Computed values

Al1 Nb2 Rh2 Sb1 (I-42d, tetragonal) was studied in PET-OMAD-S (machine-learned potential) (remark: without LO-TO splitting), where its highest optical phonon frequency at Γ equals 326 cm^-1. Ga2 La1 Ni4 Y1 (P-6m2, hexagonal) was studied in SevenNet-0 (machine-learned potential) (remark: without LO-TO splitting), where its highest optical phonon frequency at Γ equals 219 cm^-1. Within MACE-MPA-0 (machine-learned potential), Co1 Ta4 (Ibam, orthorhombic) (remark: without LO-TO splitting) is found to have a highest optical phonon frequency at Γ of 259 cm^-1. Within rVV10, C6H7IO3 (P1) (remark: without LO-TO splitting) is found to have a highest optical phonon frequency at Γ of 3099 cm^-1. C3 Hf5 Nb1 Ta1 (P3m1, trigonal) was studied in MACE-MPA-0 (machine-learned potential) (remark: without LO-TO splitting), where its highest optical phonon frequency at Γ equals 566 cm^-1. Within MACE-MPA-0 (machine-learned potential), O6 S1 W1 (Cmmm, orthorhombic) (remark: without LO-TO splitting) is found to have a highest optical phonon frequency at Γ of 945 cm^-1. Within EAM (force field), Al3 Cu3 Ni1 (R3m, rhombohedral) (remark: doubtful: it relaxed to a cell whose proportions differ from the given one's by over 8%; without LO-TO splitting) is found to have a highest optical phonon frequency at Γ of 281 cm^-1. Within SevenNet-0 (machine-learned potential), Ni7Pb (P-6m2) (remark: without LO-TO splitting) is found to have a highest optical phonon frequency at Γ of 257 cm^-1. C5H7N11O6 (P-1, triclinic) (under 0.5 GPa pressure) was studied in r²SCAN+D3(BJ) (remark: without LO-TO splitting), where its highest optical phonon frequency at Γ equals 3553 cm^-1. CBrN (I4mm) was studied in rVV10 (remark: without LO-TO splitting), where its highest optical phonon frequency at Γ equals 2160 cm^-1. Experiment gives CBrN (Pmmn) a highest zone-centre phonon of 2190 cm⁻¹ (polycrystal, 78 K, Raman). Ge1 Hf1 Y1 (P4/nmm, tetragonal) was studied in PBEsol (remark: without LO-TO splitting), where its highest optical phonon frequency at Γ equals 181 cm^-1. Within PET-OMAD-S (machine-learned potential), Nb3 Se1 (Pm-3n, cubic) (remark: without LO-TO splitting) is found to have a highest optical phonon frequency at Γ of 260 cm^-1. Within EAM (force field), Au7Ni2 (P-31m) (remark: without LO-TO splitting) is found to have a highest optical phonon frequency at Γ of 171 cm^-1. B2 Ca1 S4 (I4/m, tetragonal) was studied in PBEsol (remark: without LO-TO splitting), where its highest optical phonon frequency at Γ equals 787 cm^-1. Within HSE06, Ni3 Sb1 (I4/mmm, tetragonal) (remark: without LO-TO splitting) is found to have a highest optical phonon frequency at Γ of 260 cm^-1. Br6 Ca1 Rb1 Sb1 (P312, trigonal) was studied in PET-MAD-S 1.6 (machine-learned potential) (remark: without LO-TO splitting), where its highest optical phonon frequency at Γ equals 216 cm^-1. La3Ag3Si2Ge (P-62m) was studied in PET-OMat-S (machine-learned potential) (remark: without LO-TO splitting), where its highest optical phonon frequency at Γ equals 235 cm^-1. Fe2 Se4 Zn1 (C2/m, monoclinic) was studied in PBEsol (remark: without LO-TO splitting), where its highest optical phonon frequency at Γ equals 262 cm^-1. Within MACE-MPA-0 (machine-learned potential), Au1 O2 Sr1 (R-3m, rhombohedral) (remark: without LO-TO splitting) is found to have a highest optical phonon frequency at Γ of 554 cm^-1. Within Stillinger-Weber (force field), Hg4ZnS4Se (R3m) (remark: without LO-TO splitting) is found to have a highest optical phonon frequency at Γ of 406 cm^-1. Within MACE-MPA-0 (machine-learned potential), Ba2 Ir1 Pt1 S6 (Fm-3m, cubic) (remark: without LO-TO splitting) is found to have a highest optical phonon frequency at Γ of 309 cm^-1. NaAgS (Cmme) was studied in PBEsol (remark: without LO-TO splitting), where its highest optical phonon frequency at Γ equals 335 cm^-1. Within PBEsol, LiRhSi2 (P4/nmm) (remark: without LO-TO splitting) is found to have a highest optical phonon frequency at Γ of 466 cm^-1. Within PET-OMat-S (machine-learned potential), La1 Lu1 P2 (P4/mmm, tetragonal) (remark: without LO-TO splitting) is found to have a highest optical phonon frequency at Γ of 287 cm^-1.